Computed values

Within HSEsol, TiSi<sub>2</sub>O<sub>6</sub> (space group C222) (lattice parameters set to GeSi<sub>2</sub>O<sub>6</sub> values) is found to have a theoretical bandgap energy of 6.3 eV.
Cd<sub>2</sub>ZnSeTe<sub>2</sub> (space group P3m1) ((10-10) in-plane biaxial strain of +0.8%) was studied in PBE0@PBE, where its theoretical bandgap energy equals 1.4 eV.
CdTiO<sub>3</sub> (cadmium titanium oxide) (space group R3c) was studied in PBE, where its theoretical bandgap energy equals 2.6 eV. In the lab, CdTiO3 (Pnma) shows a band gap of 2.8 eV (powder, diffuse reflectance).
Within PW91+SOC, NbTiN<sub>2</sub> (niobium titanium nitride) (space group P4/mmm) (lattice parameters set to HfTiN<sub>2</sub> values) is found to have a theoretical bandgap energy of 0.0 eV.
ZrHfO<sub>4</sub> (zirconium hafnium oxide) (space group Cmmm) was studied in GLLB-SC, where its theoretical bandgap energy equals 6.7 eV.
Within PBEsol, Sn<sub>6</sub>GeSi<sub>3</sub> (space group Cm) is found to have a theoretical bandgap energy of 0.0 eV.
Within WC, Rb<sub>2</sub>SiF<sub>6</sub> (space group Fm-3m) (+1% strain applied along the [111] axis) is found to have a theoretical bandgap energy of 7.3 eV.
Within GW (G0W0 from PBE), GeSi<sub>3</sub> (space group R3m) is found to have a theoretical bandgap energy of 1.1 eV.